formula	space group	case	experimental value	theory	remark	formation energy from the elements [eV per atom]
tetragonal MgIr8	I4/mmm	-	-	HSE	doubtful: it includes the strain energy of another functional's geometry	-0.03
tetragonal Mg2Zr2Ti	I4/mmm	-	-	SCAN+rVV10	doubtful: it includes the strain energy of another functional's geometry	-0.02
monoclinic Zn3Ta2O8	C2/c	-	-	r²SCAN	-	-2.44
tetragonal TaCoCuAl	P4mm	-	-	HSE	doubtful: it includes the strain energy of another functional's geometry	-0.12
tetragonal Ta5Nb4Ru	P4/mmm	-	-	HSE	doubtful: it includes the strain energy of another functional's geometry	-0.15
rock-salt ThN	Fm-3m	-	formation enthalpy = -379 kJ/mol, or -1.964 eV/atom (298.15 K, derived from the decomposition pressure of Th3N4)	r²SCAN	-	-1.74
HfNb2Se6	C2/m	sheet, 1 layer	-	r²SCAN+SOC	doubtful: it includes the strain energy of another functional's geometry	-1.11
tetragonal MnCo8	I4/mmm	-	-	HSE	doubtful: it includes the strain energy of another functional's geometry	-0.13
monoclinic Rh3Cu7	C2/m	-	-	r²SCAN+SOC	doubtful: it includes the strain energy of another functional's geometry	0.05
BiAs7Se12	Pm	-	-	PET-OMAD-S (machine-learned potential)	-	-0.13
Hf8InGaAl2N4	Imm2	-	-	PET-MAD-S 1.6 (machine-learned potential)	-	-1.17
tetragonal Rh5Pt	P4/mmm	-	-	optB86b-vdW	doubtful: it includes the strain energy of another functional's geometry	-0.01
trigonal ordered Hf0.25Zr0.75Re2	P3m1	-	-	r²SCAN	-	-0.44
Sn4GeSSe9	Cm	-	-	DFT-LDA	doubtful: it includes the strain energy of another functional's geometry	-0.31
monoclinic MnPtSe3S	Pm	-	-	MACE-MPA-0 (machine-learned potential)	doubtful: it includes the strain energy of another functional's geometry	-0.41
monoclinic Nb2S	C2/m	-	-	GGA-PBEsol	-	-0.76
FrLi2As	Pmmn	-	-	GGA-PBEsol	-	-0.55
NbPd2	Immm	-	-	r²SCAN	-	-0.44
monoclinic In3Ga2As2Sb3	C2	-	-	PBEsol+D3(BJ)	doubtful: it includes the strain energy of another functional's geometry	-0.08
VMo2B2	P4/mbm	-	-	PET-OMAD-S (machine-learned potential)	-	-0.62
monoclinic NbV3O10	Pm	-	-	HSE	-	-2.43
monoclinic HfZr2Fe7Co2	C2	-	-	GGA-PBEsol	-	-0.25
cubic BeCd3Te4	P-43m	-	-	r²SCAN-L	-	-0.48
gamma-TeO2	P212121	-	TeO2 (P41212): formation enthalpy = -77.1 kcal/mol (298 K)	MACE-MPA-0 (machine-learned potential)	-	-1.22